We ran r2SCAN on a Fe-for-Ni substitution in PtNiCu3 (space group C2, #5) (substitution level 1/7) and found that its cell length a is 4.430 Å, its cell parameter along the b axis is 12.96 Å, its cell length c is 2.656 Å, its mean distance between the dopant and its 12 nearest neighbours is 2.562 Å and its relative change in volume per atom is 0.664 %.

When CsAlCl4 (space group Pnma, #62) is calculated with HSE06, the cell length a is 11.90 Å, the cell parameter along the b axis is 7.258 Å and the cell length c is 9.633 Å. In experiments on CsAlCl4 (Pnma), a = 11.641, b = 7.116, c = 9.373 Å (diffraction, on the paper's own axes).

We ran HSE06 on InGa3AsSb3 (space group Amm2, #38) and found that its cell length a is 4.336 Å, its cell parameter along the b axis is 8.650 Å, its cell length c is 12.28 Å, its ρ is 5.511 g/cm^3, its average nearest-neighbor distance ⟨dNN⟩ is 2.585 Å and its average distance from As to its 4 nearest neighbors is 2.575 Å.

We ran r2SCAN on Ba5Sb3 (space group P63/mcm) and found that its cell length a is 10.12 Å and its cell length c is 7.866 Å. In experiments on it, a = 9.97, c = 7.73 Å (Mn5Si3 type, X-ray diffraction).